Simulation summary

[PET-OMat-S (machine-learned potential)] A15 Nb3Pt (space group Pm-3n, #223): lowest optical-branch frequency at the BZ center (negative for an imaginary mode) = 104.4 cm-1
[PBEsol] WMo3N4 (tungsten molybdenum nitride) (space group P-6m2, #187): lowest optical-branch frequency at the BZ center (negative for an imaginary mode) = 112.3 cm-1
[PET-OMAD-S (machine-learned potential)] Pt-Pd-In compound PtPdIn2 (space group C2/m, #12): lowest optical-branch frequency at the BZ center (negative for an imaginary mode) = 75.40 cm-1
[RPBE+U] SrTiO3 (strontium titanium oxide) (space group P4mm, #99), same cell size and shape as BaTiO3: lowest optical-branch frequency at the BZ center (negative for an imaginary mode) = 96.68 cm-1, mean electronic dielectric constant ε∞ = 4.827, direction-averaged n(0) = 2.197, optical anisotropy Δn (ne − no) = -0.133 [measured: unstrained SrTiO3 (Pm-3m): electronic permittivity 6.1 (from refractive index squared); unstrained SrTiO3 (cubic, Pm-3m): refractive index 2.38 (at 656.3 nm); unstrained SrTiO3 (phase not stated): size of the birefringence 0.0024 (single crystal, fully 18O-substituted, approximate low-temperature maximum, under 1.40 kV/cm along [110], rotating analyzer)]
[LDA] In2Te5 (space group I4/m): lowest optical-branch frequency at the BZ center (negative for an imaginary mode) = 41.32 cm-1
[PBEsol] ScGa2N3 (space group P3m1): lowest optical-branch frequency at the BZ center (negative for an imaginary mode) = 97.69 cm-1
[r²SCAN] NbSe2 (niobium selenide), 2D slab, biaxially strained in plane by +1%: lowest optical-branch frequency at the BZ center (negative for an imaginary mode) = 126.8 cm-1
[PET-OMAD-S (machine-learned potential)] MoReS4 (molybdenum rhenium sulfide), 2D slab: lowest optical-branch frequency at the BZ center (negative for an imaginary mode) = 106.9 cm-1
[PET-OMat-S+D3(BJ) (machine-learned potential)] tetradymite-type Sb2SeTe2 (space group R-3m, #166): lowest optical-branch frequency at the BZ center (negative for an imaginary mode) = 44.36 cm-1
[SevenNet-l3i5 (machine-learned potential)] CsLaP2O7 (space group P4/mmm, #123): lowest optical-branch frequency at the BZ center (negative for an imaginary mode) = -334.9 cm-1
[r²SCAN] TiAl3-type NbGa3, under an applied pressure of 15 GPa: lowest optical-branch frequency at the BZ center (negative for an imaginary mode) = 105.2 cm-1
[PBE+D3(BJ)] MgGeO2 (space group P4mm, #99): lowest optical-branch frequency at the BZ center (negative for an imaginary mode) = 90.23 cm-1
[PET-OMat-S (machine-learned potential)] Mn-Fe-Pt-Co compound MnFe3Pt2Co2 (space group Pmmm, #47): lowest optical-branch frequency at the BZ center (negative for an imaginary mode) = 93.15 cm-1
[PBEsol] LiBr (lithium bromide), 2D slab, biaxially strained in plane by +0.8%: lowest optical-branch frequency at the BZ center (negative for an imaginary mode) = 61.97 cm-1
[PBE+D3(BJ)] La2Cl3I3 (space group Amm2, #38), -0.75% uniaxial deformation along [100]: lowest optical-branch frequency at the BZ center (negative for an imaginary mode) = 54.87 cm-1, mean electronic dielectric constant ε∞ = 5.103
[AM05] CaPt2Cd (space group Fm-3m): lowest optical-branch frequency at the BZ center (negative for an imaginary mode) = 71.18 cm-1
[PET-MAD-S 1.6+D3(BJ) (machine-learned potential)] Ga3Al2As2Sb3 (space group Imm2): lowest optical-branch frequency at the BZ center (negative for an imaginary mode) = 55.84 cm-1
[LDA] Mg3ZnO4 (magnesium zinc oxide) (space group Pm-3m, #221), +1% isotropic strain within the (001) plane (remark: doubtful): lowest optical-branch frequency at the BZ center (negative for an imaginary mode) = 181.8 cm-1
[GFN1-xTB (tight binding)] Si3C (space group P-4m2): lowest optical-branch frequency at the BZ center (negative for an imaginary mode) = 180.9 cm-1
[PBE+D3(BJ)] Cd2ZnCl6 (cadmium zinc chloride) (space group P-3m1, #164): lowest optical-branch frequency at the BZ center (negative for an imaginary mode) = 17.64 cm-1
[PBE+D3(BJ)] GeSSe (space group P3m1, #156): lowest optical-branch frequency at the BZ center (negative for an imaginary mode) = 143.9 cm-1
[MACE-MPA-0 (machine-learned potential)] CoPtGeSi (space group Pmn21): lowest optical-branch frequency at the BZ center (negative for an imaginary mode) = 65.67 cm-1
[r²SCAN] w-BN, +3% uniaxial deformation along [0001]: lowest optical-branch frequency at the BZ center (negative for an imaginary mode) = 479.8 cm-1, mean electronic dielectric constant ε∞ = 4.516 [measured: unstrained BN (F-43m): electronic permittivity 4.46]
[BLYP] Zn-In compound ZnIn (space group Pmma, #51) (remark: doubtful: it relaxed to a cell whose proportions differ from the given one's by over 8%): lowest optical-branch frequency at the BZ center (negative for an imaginary mode) = 10.67 cm-1